Q: What does DFT (PBEsol) give for tetragonal CuLiS (space group P-42m)?
A: The energy per atom referenced to the F-43m atomic arrangement is 19.38 meV per atom, the direction-averaged hole mass mh (harmonic mean) is 0.357 m0, the Hill-averaged shear modulus GH is 37.59 GPa, the VRH-averaged elastic modulus E is 96.64 GPa and the ω_max(Γ) of the simulation cell is 455.7 cm^-1.

Task: estimate the PBE+D3(BJ) result for CaAsTe3 (space group R-3).
Answer: cell volume per atom 32.6 Å³ per atom

Task: estimate the hybrid DFT (HSE06) result for tetragonal PdNa2I6 (space group I4/mmm).
Answer: computed energy gap 0.66 eV

Task: estimate the LAK result for LuYAl2O6 (space group P4/mmm) (at 6 GPa).
Answer: cell volume per atom 9.8 Å³ per atom

Q: What does DFT (PBEsol) give for Si7Ge (space group P-43m)?
A: The cell volume per atom is 20.4 Å³ per atom.

Task: estimate the SevenNet-0 (machine-learned potential) result for rhombohedral Zn5MgO6 (space group R3).
Answer: formation energy per atom -1.67 eV/atom

Q: What does DFT (PBE) give for monoclinic WTaSi4 (space group C2/m) ((010)-plane biaxial strain: -1.2%)?
A: The maximum distance from Si to its first-shell neighbors is 2.684 Å and the strain component in the direction normal to (010) is 0.871 %.

Task: estimate the DFT (r2SCAN) result for zinc-blende ZnTe (-4.5% uniaxial strain parallel to [110]) (remark: without LO-TO splitting).
Answer: highest phonon wavenumber at q = 0 (without LO–TO splitting) 184 cm^-1
Measurements on unstrained ZnTe (zinc blende, F-43m) find a highest zone-centre phonon of 177 cm⁻¹ (single crystal, 300 K, off-resonance Raman).

Task: estimate the DFT (PBEsol) result for trigonal HgCdTe2 (space group P3m1).
Answer: cell volume per atom 34.4 Å³ per atom

Task: estimate the HSE06@PBE result for a 2D slab of In6Te3SeS2 (remark: doubtful).
Answer: CBM depth below vacuum 3.94 eV

Q: What does DFT (r2SCAN) give for hexagonal PdCo3 (space group P-6m2)?
A: The net spin moment is 1.45 μB/atom.

Q: What does DFT (PBEsol) give for RbKS3 (space group Cmc21) (+3% uniaxial strain along [001], other dimensions held)?
A: The low-frequency dielectric constant is 7.6.

Task: estimate the DFT (r2SCAN) result for rock-salt ZrN (space group Fm-3m) (+1.5% biaxial strain in the (001) plane) (remark: without LO-TO splitting).
Answer: highest phonon wavenumber at q = 0 (without LO–TO splitting) 499 cm^-1

Q: What does rev-vdW-DF2 give for Cu2AlBC2 (space group P-6m2) (remark: doubtful: it includes the strain energy of another functional's geometry)?
A: The formation energy per atom is 0.75 eV/atom.

Task: estimate the HSE06@PBE result for Pb2ZrSnO6 (space group Pmm2).
Answer: computed energy gap 3.48 eV

Q: What does DFT (PBEsol) give for orthorhombic NbAgO3 (space group Cmcm) (+1% uniaxial strain parallel to [001])?
A: The a-axis lattice constant is 7.729 Å, the unit cell dimension b is 7.798 Å, the unit-cell parameter c is 7.923 Å, the calculated density is 6.920 g cm⁻³, the average nearest-neighbor distance is 2.080 Å and the shortest Ag–X distance (X in the first shell) is 2.357 Å.
In the lab, unstrained NbAgO3 (perovskite type) shows a density of 6.782 g/cm³ (X-ray cell volume).